Simulation summary

monoclinic Ag4Au3In5 [Cm] was studied in PBEsol+D3(BJ) (remark: doubtful: it includes the strain energy of another functional's geometry), where its heat of formation equals -0.1 eV/atom.
Within DFT-PBEsol, rhombohedral Bi2FeLaO6 [R3] (P = 20 GPa) is found to have a mean atomic volume of 13 Å3/atom.
orthorhombic ordered Mg0.75Cd0.25F2 [Cmmm] (uniaxially strained by +1.5% along [100]) was studied in vdW-DF, where its average electron effective mass equals 0.58 mₑ.
A sheet of NiBr2 was studied in PBEsol+U (remark: without LO-TO splitting), where its highest phonon wavenumber at q = 0 (without LO–TO splitting) equals 235 cm-1.
monoclinic HfTi2 [C2/m] (uniaxially strained by -2.4% along [001]) was studied in DFT-PBE, where its a equals 11.00 angstrom, its b-axis length equals 3.086 angstrom, its c lattice constant equals 6.900 angstrom, its crystallographic density D_x equals 7.997 g cm⁻³, its mean distance to the closest neighbouring atom equals 2.897 angstrom and its minimum distance from Hf to its nearest neighbors equals 2.951 angstrom.
hexagonal Ga2La [P6/mmm] was studied in DFT-r2SCAN, where its mean atomic volume equals 24 Å3/atom. Measurements on it find a volume of 23.79 Å³/atom (diffraction).
Within DFT-PBEsol, rutile CrO2 [P4_2/mnm] (uniaxially strained by +1% along [001]) is found to have a mean lateral strain ε_lat of -0.325 %.
cubic CsSnBr3 [Pm-3m] was studied in DFT (LDA), where its Voigt–Reuss–Hill shear modulus equals 10.31 GPa, its Hill Young's modulus E_H equals 27.79 GPa, its second-order elastic constant C11 equals 70.68 GPa, its second-order elastic constant C12 equals 10.38 GPa, its second-order elastic constant C44 equals 4.02 GPa and its ν (Hill average) equals 0.348.
Within MACE-MPA-0+D3(BJ) (machine-learned potential), trigonal Al2O6ScY [P-3m1] is found to have a mean atomic volume of 11 Å3/atom.
Within rev-vdW-DF2, trigonal S [P3_221] (under biaxial strain of -0.75% in the (0001) plane) is found to have a frequency of the lowest Γ-point optical mode (negative values denote imaginary frequencies) of 23.60 cm-1.
orthorhombic Si4TaTi3 [Pmmm] was studied in DFT-PBE (remark: doubtful: it includes the strain energy of another functional's geometry), where its heat of formation equals -0.4 eV/atom.
Ge5Si [P3m1] was studied in DFT-PBEsol, where its mean atomic volume equals 22 Å3/atom.
Within PBE0, orthorhombic As6Ca5Ga2 [Pbam] (under biaxial strain of +1.2% in the (100) plane) is found to have a computed bandgap energy of 1.5 eV.
Within DFT-PBEsol, FeNiHf2O6 [R3] (+4.5% biaxial strain in the (0001) plane) is found to have a net magnetic moment μ of 0.6 μ_B/atom.
Within PBEsol+SOC, Sn2HF [P-4m2] (at 6 GPa) is found to have a computed bandgap energy of 0.0 eV.
Within MACE-MPA-0 (machine-learned potential), tetragonal O4Pb2S2TiZr [I4mm] is found to have a heat of formation of -2.1 eV/atom.